With SG4, we obtain for Sn₂W [Fddd, No. 70] a volume of 20.5 Å³/atom. Calculations on A15 triniobium germanide [Pm3̄n, No. 223] with PET-MAD-S 1.6 (machine-learned potential) yield a volume of 17.2 Å³/atom. As measured, Nb3Ge (Pm-3n) has a volume of 17.25 Å³/atom (diffraction).